Compound	Symmetry	Case	Functional	Remark	Result	experiment
CoAl	R-3m	(10-10) surface, 4.6 Å film	DFT (PBE)	doubtful: it includes the strain energy of another functional's geometry	surface energy 1.73 J/m2	-
(110) fcc rhodium metal surface	-	d_slab = 4.0 Å	DFT-LDA	-	work function 4.79 eV	work function = 4.8 eV ((110) face)
Al₆Sb₂PAs₃	Cm, No. 8	-	MACE-MPA-0 (machine-learned potential)	-	volume 24.7 Å³/atom	-
alpha-Ga₄GeO₈	-	neutral Ga-site vacancy (6-fold site), 26-atom supercell, elemental reference states	DFT (PBEsol)	-	formation energy 10.00 eV	-
ZrCuInBi	P4/nmm	-	PET-OMat-S (machine-learned potential)	-	bulk modulus 87 GPa	-
Ga₃AlAs₄	P3m1, No. 156	neutral As-site vacancy (site 4 of 4), 32-atom supercell	DFT-LDA	doubtful	net spin moment of the cell 0.117 μB; largest spin moment on one atom 0.026 μB	-
LaYAl₂O₆	Imm2, No. 44	substitutional Cd on the Al site, on 1 of 8 sublattice sites	DFT (PBE)	-	calculated widest gap near the Fermi level 3.945 eV; calculated gap between filled and empty levels 0.000 eV	-
(110) B1 strontium telluride surface	-	d_slab = 4.8 Å	RPBE	doubtful: it includes the strain energy of another functional's geometry	surface energy 0.38 J/m2	-
fluorite-type strontium chloride	-	-	SevenNet-l3i5+D3(BJ) (machine-learned potential)	-	formation energy -2.67 eV/atom	formation enthalpy = -829 kJ/mol (298 K)
brezinaite (Cr₃S₄)	-	(001) facet, d_slab = 10.8 Å	DFT (PBE)	-	magnetic moment 1.11 μB/atom	-
Ta₂Br₅Cl₃	Cm, No. 8	neutral Br-site vacancy (site 2 of 3), 30-atom supercell	optB88-vdW	-	net spin moment of the cell 0.997 μB; largest spin moment on one atom 0.322 μB	-
ScVB₄	Pmmm, No. 47	neutral B-site vacancy (site 1 of 2), 24-atom supercell	DFT (PBE)	-	mean outward shift of the defect site's first shell of neighbours 0.021 Å; largest shift of a host atom 0.065 Å	-